First-principles data

We ran r2SCAN+U on Mg₂MnWO₆ (magnesium manganese tungsten oxide) (P1̄) and found that its theoretical E_g is 2.34 eV. When intermetallic Sr₂PtCu₃ (P6/mmm) is calculated with r²SCAN, the theoretical E_g is 0.00 eV. When elpasolite Cs₂KGaF₆ is calculated with HSE06, the theoretical smallest valence-to-conduction band separation at the same k-point is 8.86 eV. When La₃BiS₆ (lanthanum bismuth sulfide) (P2₁/m) is calculated with r2SCAN+rVV10, the magnetic moment is 0.00 Bohr magnetons per atom. We ran r2SCAN+U on Cs₅Ni₂Cl₉ (cesium nickel chloride) (C2/m) and found that its largest site-resolved magnetic moment is 1.66 μB, its magnetization is 0.00 T and its energy of the lowest non-ferromagnetic order relative to the ferromagnetic state is -6.2 meV per magnetic atom. We ran r²SCAN on Cu₂HfO₄ (copper hafnium oxide) (I4₁/a) and found that its magnetic moment is 0.00 Bohr magnetons per atom. We ran r²SCAN on intermetallic TiVNi₆ (P6₃/mmc) and found that its density is 8.38 g cm⁻³, its cohesive energy per atom is 4.98 eV atom⁻¹ and its N(E_F) is 0.533 per eV per atom. When CsCrVCl₆ (cesium chromium vanadium chloride) (P3m1) is calculated with r2SCAN+U+rVV10, the ΔH_f is -1.70 eV atom⁻¹. We ran r²SCAN on LiCuMnS₂ (lithium copper manganese sulfide) (P2/m) and found that its density is 3.86 g cm⁻³, its energy relative to competing phases is 10 meV atom⁻¹ and its cohesive energy per atom is 3.88 eV atom⁻¹. When TlAg2AuS2 (P-31m) is calculated with HSE06, the ΔH_f is -0.20 eV atom⁻¹. When Sr₃Ho₄O₉ (strontium holmium oxide) (R3) is calculated with r²SCAN, the density is 6.97 g cm⁻³ and the energy relative to competing phases is 59 meV atom⁻¹. When SrAuAl2Ge (I4mm) is calculated with r²SCAN, the volume per atom is 20.9 Å³/atom. We ran r2SCAN+D4 on P2NH3S2 (P1) and found that its magnetic moment is 0.00 Bohr magnetons per atom. We ran GGA-PBE on Ta₂Ni₆B₇ (tantalum nickel boride) (P3̄) and found that its magnetic moment is 0.00 Bohr magnetons per atom. When Sr₂LaAl₂NbO₉ (P3̄m1) is calculated with r²SCAN, the ΔH_f is -3.38 eV atom⁻¹. When Nd₂NiO₄ (neodymium nickel oxide) (I4/mmm) is calculated with r2SCAN+U (remark: 4f moments left out), the largest site-resolved magnetic moment is 1.59 μB, the magnetization is 0.00 T and the energy of the lowest non-ferromagnetic order relative to the ferromagnetic state is -153 meV per magnetic atom. Measurements on Nd2NiO4 (P42/ncm) find an ordered moment of 3.2 μB (for Nd, at 1.5 K, by neutron diffraction, on a polycrystal).